Computed values

HSE gives the (0001) surface of alpha-quartz GeO2 (P3121) (9.5 Å film) a calculated smallest direct gap of 5.237 eV. In the lab, bulk GeO2 (hexagonal, quartz type, P3121) shows a band gap of 6.6 eV.
r²SCAN gives a 2D sheet of r-BN (No. 160) (3 ML) a calculated smallest direct gap of 5.045 eV. As measured, BN (hexagonal (h-BN), P63/mmc) has a smallest direct gap of 6.45 eV (film, doped, 300 K, photocurrent excitation spectroscopy).
HSE predicts that the (110) surface plane of AlAs (4.1-Å-thick slab) has a calculated smallest direct gap of 2.902 eV. As measured, bulk AlAs (F-43m) has a smallest direct gap of 3.02 eV (300 K).
r²SCAN predicts that the (010) surface plane of monoclinic Al2GeSiO7 (No. 8) (11.8-Å-thick slab) has a calculated smallest direct gap of 3.705 eV.
HSE06+D3(BJ) predicts that a 2D sheet of monoclinic Bi3SbTe6 (No. 8) (thickness 1 layer) has a calculated smallest direct gap of 1.556 eV.
HSE03 predicts that the (11-20) surface plane of rhombohedral ordered GaP0.6As0.4 (No. 160) (7.9-Å-thick slab) has a calculated smallest direct gap of 2.181 eV. When GaP0.6As0.4 (alloy, F-43m) is measured, the smallest direct gap is 2.16 eV (polycrystal, 1e+17 carriers per cm³, 300 K, electroreflectance).
revPBE+D3(BJ) gives the (100) surface of beta-Ga2O3 (C2/m) (17.9 Å film) a calculated smallest direct gap of 2.338 eV. In experiments on bulk Ga2O3 (β, C2/m), the smallest direct gap is 4.9 eV (ARPES).
GLLB-SC gives the (11-20) surface of In3P2As (P3m1) (4.2 Å film) a calculated smallest direct gap of 3.063 eV.
r²SCAN gives the (010) surface plane of orthorhombic LiC (No. 71) (7.2-Å-thick slab) a calculated smallest direct gap of 3.173 eV.
HSE06@PBE predicts that the (010) surface plane of monoclinic InGa2N3 (No. 8) (15.0-Å-thick slab) has a calculated smallest direct gap of 1.662 eV.
HSE06@PBE predicts that the (001) surface plane of monoclinic Ga2Ge2O7 (No. 15) (9.3-Å-thick slab) has a calculated smallest direct gap of 4.503 eV.
PBE0@PBE gives orthorhombic ordered Ge0.5Si0.5O2 (No. 20) a calculated smallest direct gap of 7.096 eV.